crystal; symmetry; case; theory; result; lab value
Al₄Co₂Fe; I4/mmm; -; r2SCAN, from the Fermi surface; mean free-carrier plasma frequency ωpl 3.07 eV; -
KXe₃₄F; P6̄m2; -; rev-vdW-DF2; "calculated density 3.71 g/cm3; energy relative to competing phases 119 meV atom⁻¹"; -
(010)-oriented InSc₄CaN₃ surface; Cmcm; -; DFT-r2SCAN; electron work function 2.4 eV; -
tetragonal NbKO₃; -; -; DFT-HSE06; computed energy band gap 3.0 eV; -
TaInF₆; P2/c; -; DFT-r2SCAN; E_f -3.1 eV atom⁻¹; -
Bi₂AgO₆; P4₂/mnm; -; DFT-PBEsol; E_f -0.6 eV atom⁻¹; -
Mn₂Li₂O₇; C2/c; -; r2SCAN+rVV10; "shear modulus G 20 GPa; tensile modulus 51 GPa"; -
PtMg₇Ca₂₄O₃₂; Fmmm; -; DFT-r2SCAN; net magnetic moment μ 0.0 Bohr magnetons per atom; -
BaS2; C2/c; -; DFT-HSE06; computed energy band gap 2.7 eV; BaS2 (C2/c): band gap = 2.72 eV (nanostructure, diffuse reflectance)
VMg₃S₄; P3̄m1; -; r2SCAN+rVV10; B0 86 GPa; -
Ca2YAgHg2O6; P21/m; Na on Hg's site; the study of a defect (r2SCAN, against HSE06's band edges); ΔHf of the defect at EF = E_VBM + Eg/2 in its most favorable growth limit 0.83 eV; -
Sn₂CaCl₆; P4₂/mnm; -; DFT-HSE06; computed minimum direct band gap 3.65 eV; -
Cd₄Ni; Im3̄m; -; revTPSS; computed energy band gap 0.0 eV; -
Rb₃BO₃; R3̄c; -; DFT-HSE06; computed energy band gap 3.2 eV; -
monoclinic wolframite-type CuWO4; P2/c; -; r2SCAN+U; E_f -1.7 eV atom⁻¹; CuWO4 (P-1): formation enthalpy = -1105 kJ/mol, or -1.9088 eV/atom (298 K)
(101)-oriented In₂₃AgSb₈S₄₈ surface; Pm; -; DFT-r2SCAN; surface energy γ 0.1 J/m2; -
Ba2ZnGa; P21/m; (10-1) surface; DFT-r2SCAN; adsorption energy of intact NH₃ (r²SCAN) -0.55 eV; -
Hf₄Mg₃N₈; R3̄m; -; DFT-r2SCAN; average volume per atom 12 Å³/atom; -
Al₄Pt₃Ni; R3; -; DFT-r2SCAN; B0 194 GPa; -
CdAs2O6; P321; -; r2SCAN+rVV10; "shear modulus G 87 GPa; tensile modulus 226 GPa"; -
ScCu₄Se₄; P3̄m1; -; DFT-r2SCAN; net magnetic moment μ 0.0 Bohr magnetons per atom; -
ordered Hg₀.₂₅Cd₀.₇₅O; I4̄2m; -; r2SCANh; "computed minimum direct band gap 0.22 eV; calculated density 7.57 g/cm3; energy relative to competing phases 126 meV atom⁻¹"; -
Cu₄BaSe₃; Cmcm; -; r2SCANh; computed energy band gap 0.8 eV; -
Ba8SnO6; Amm2; (010) surface; DFT-r2SCAN; electron work function 2.1 eV; -